[r²SCAN] monoclinic B1 O3 Sb1 (P2_1/c, No. 14) (remark: without LO-TO splitting): ω_max(Γ) = 1389 cm⁻¹
[r²SCAN+rVV10] triclinic Cl1 F3 Hf1 (P-1, No. 2) (remark: without LO-TO splitting): ω_max(Γ) = 521 cm⁻¹
[r²SCAN+rVV10] orthorhombic Ba2 Bi1 Br1 Cl6 (Imm2, No. 44) (remark: without LO-TO splitting): ω_max(Γ) = 238 cm⁻¹
[r²SCAN] double perovskite Pb2MgTeO6 (Fm-3m, No. 225) (remark: without LO-TO splitting): ω_max(Γ) = 769 cm⁻¹ [expt.: highest zone-centre phonon 761 cm⁻¹ (powder, Raman)]
[r²SCAN+D4] orthorhombic Br1 Dy1 S1 (Pmmn, No. 59) (remark: without LO-TO splitting): ω_max(Γ) = 311 cm⁻¹
[r²SCAN] monoclinic sodium lutetium fluoride (P2_1/c, No. 14) (remark: without LO-TO splitting): ω_max(Γ) = 540 cm⁻¹
[r²SCAN] tetragonal lithium zinc thiophosphate (I-4, No. 82) (remark: without LO-TO splitting): ω_max(Γ) = 548 cm⁻¹
[GGA-PBEsol] monoclinic Al1 K1 O6 Si2 (P2_1, No. 4) (remark: without LO-TO splitting): ω_max(Γ) = 1120 cm⁻¹